First-principles data

HSE06+D3 gives CH4N2Se [Pmc21] a V/N of 12 Å^3/atom. HSE06 gives D019 WCo3 [P63/mmc] (biaxially strained by +0.8% in the (10-10) plane) a calculated band gap of 0.0 eV. SevenNet-l3i5+D3(BJ) (machine-learned potential) gives LiSb3O4Cl2 [Amm2] a V/N of 16 Å^3/atom. r2SCAN+D3(BJ) predicts that Ir1 S4 Sn1 [P2/m] has an E_f of -0.5 eV/atom. r2SCAN+D3(BJ) predicts that C22H8S6 [P-1] (remark: without LO-TO splitting) has a highest phonon wavenumber at q = 0 (without LO–TO splitting) of 3205 1/cm. SCAN+rVV10 gives SrVMnP2 [I-4m2] (remark: doubtful: it includes the strain energy of another functional's geometry) an E_f of -0.9 eV/atom. SG4 predicts that As1 Pd1 Pt2 Te1 [P21/m] has a mean density of states in a window of roughly ±0.2 eV centred on EF of 0.486 states/eV per atom. DSH predicts that K1 Lu1 O2 [P63/mmc] (at 10 GPa) has a calculated direct band gap of 7.618 eV. SevenNet-l3i5+D3(BJ) (machine-learned potential) gives As1 Ca1 O3 [R-3] a lowest zone-centre optic mode frequency (negative when imaginary) of 57.45 1/cm. LDA predicts that L12 VPt3 has a Debye temperature from elastic constants of 361.7 K. r2SCAN+D3(BJ) gives C8H6N2S6 [P21/c] (at 1.5 GPa) a me* of 0.51 m0. PBEsol predicts that silver copper sulfide [Pnma] has a cell parameter a of 7.898 angstrom, a unit cell dimension b of 3.951 angstrom, a unit-cell edge length c of 6.534 angstrom, a volumetric mass density of 6.628 g/cm3 and a mean nearest-neighbour distance of 2.307 angstrom. Experimentally, AgCuS (stromeyerite, Cmcm) has a density of 6.26 g/cm³ (calculated from X-ray cell). LDA gives Ca1 O8 P2 Pb1 [C2/c] (remark: doubtful: it includes the strain energy of another functional's geometry) an E_f of -2.5 eV/atom. PET-OMat-S (machine-learned potential) gives Mn3 Nb1 Zn8 [P3m1] a V/N of 15 Å^3/atom. HSE06 gives Ir5 P5 Ta4 [I-4] (at 2 GPa) a V/N of 17 Å^3/atom. AK13 gives Ag2 Co1 S4 Sn1 [I-4] (+1% biaxial (001) strain at constant perpendicular cell length) a calculated band gap of 1.4 eV. r2SCAN gives Au1 Co1 Cu1 Sn1 [Ama2] a volumetric mass density of 11.77 g/cm3, a mean nearest-neighbour distance of 2.657 angstrom, a cell parameter a of 4.406 angstrom, a unit cell dimension b of 9.748 angstrom, a unit-cell edge length c of 5.756 angstrom and an average Co-site bond length (12 nearest neighbors) of 2.785 angstrom. HSE06 gives In3GaAl2N6 [Pm] (Pm order with 38% unlike pairs) a calculated band gap of 1.9 eV. LDA predicts that Cd2 Hg1 Se4 Zn1 [Pm] has a V/N of 26 Å^3/atom. r2SCAN predicts that Mn5 Ni1 Rh4 [P3m1] has an E_f of 0.0 eV/atom. LDA gives Nb2 Ta3 Ti4 [P-3m1] a mean density of states in a window of roughly ±0.2 eV centred on EF of 1.822 states/eV per atom. N12-SX predicts that CsAlSe3 [Cc] has a calculated direct band gap of 2.970 eV. r2SCAN+D3(BJ) predicts that C2 Cu1 N2 Se2 [C2/m] (at 0.5 GPa) has a V/N of 17 Å^3/atom. SevenNet-l3i5 (machine-learned potential) gives Cu1 Ni4 Sb3 Sr2 [P-4m2] (remark: without LO-TO splitting) a highest phonon wavenumber at q = 0 (without LO–TO splitting) of 183 1/cm. MACE-MPA-0 (machine-learned potential) gives Fe1 Ga2 [P4/mmm] (remark: not the ground state) a V/N of 15 Å^3/atom. PET-OMat-S (machine-learned potential) predicts that Co1 Ge3 La1 [I4mm] (biaxially strained by +1% in the (001) plane) has an energy difference ΔE with respect to the unstrained lattice of 2.243 meV atom⁻¹ and an average in-plane normal stress (+ tensile, − compressive) of 1.792 GPa. HSE06+D3 gives platinum(IV) sulfide [R-3m] (at 6 GPa) a V/N of 19 Å^3/atom. As measured, PtS2 (P-3m1) at ambient pressure has a volume of 18.26 Å³/atom (diffraction). HSE06 gives Au1 F6 Ga1 Na2 [C2/m] (biaxially strained by +0.5% in the (100) plane) a calculated band gap of 4.5 eV. RPA@r2SCAN predicts that SnTe2 [P63mc] has an E_f of -0.1 eV/atom. vdW-DF-cx predicts that Zr2AuAl3 [R-3m] has an E_f of -0.6 eV/atom. SevenNet-l3i5 (machine-learned potential) gives InAl3AsSb3 [R3m] a lowest zone-centre optic mode frequency (negative when imaginary) of 34.68 1/cm. r2SCAN+rVV10 predicts that Ti12CO3N2 [Cmm2] has a V/N of 12 Å^3/atom.